Calculated properties

Crystal; Symmetry; Case; Functional; Result; measured
MnLi2Si2O6; Fdd2, orthorhombic; -; r2SCAN+U, Reuss's bound at 300 K; Reuss bulk modulus at 300 K by r2SCAN+U 70.5 GPa; -
FeF4; R-3c, rhombohedral; -; r2SCAN+U; magnetic moment 0.00 μB per atom; -
delafossite AlCuO2; R-3m, rhombohedral; -; r2SCAN+U; "shear modulus 83 GPa; Young's modulus 217 GPa"; -
Zn5Ga12O2N14; Pm; -; r2SCAN meta-GGA; "lattice thermal conductivity along a at 300 K by the Boltzmann equation in r2SCAN 14.03 W/(m K); lattice thermal conductivity along b at 300 K by the Boltzmann equation in r2SCAN 53.79 W/(m K); lattice thermal conductivity along c at 300 K by the Boltzmann equation in r2SCAN 45.96 W/(m K); free path beyond which half of the heat is carried at 300 K by the Boltzmann equation in r2SCAN 193.3 nm; mean lattice thermal conductivity with one isotope of each element at 300 K by the Boltzmann equation in r2SCAN 42.59 W/(m K); share of the heat-carrying phonons' scattering that is by four-phonon collisions at 300 K by the Boltzmann equation in r2SCAN 4.5 %"; -
NiBaO3; P6_3cm, hexagonal; -; HSE06 hybrid DFT; "computed least direct gap 3.41 eV; density 6.10 g/cm³; energy above competing phases -12 meV/atom"; -
Ta2O5; C2/c, monoclinic; -; HSE06 hybrid DFT; volume 13.8 Å³ per atom; Ta2O5 (Pmmm): volume 12.73 Å³/atom (diffraction)
Ca2HgAs2; Cmc21; -; r2SCAN meta-GGA; "density 5.64 g/cm³; energy above competing phases 6 meV/atom; cohesive energy 3.10 eV/atom"; -
InBiSi2Te6; R3, rhombohedral; temperature: 900, bands: hse06, carriers: electrons, doping: 19; phonons at Γ and the response to a field (r2SCAN+rVV10); "static permittivity, as AMSET was given it 21.1; polar phonon's effective energy 15 meV"; -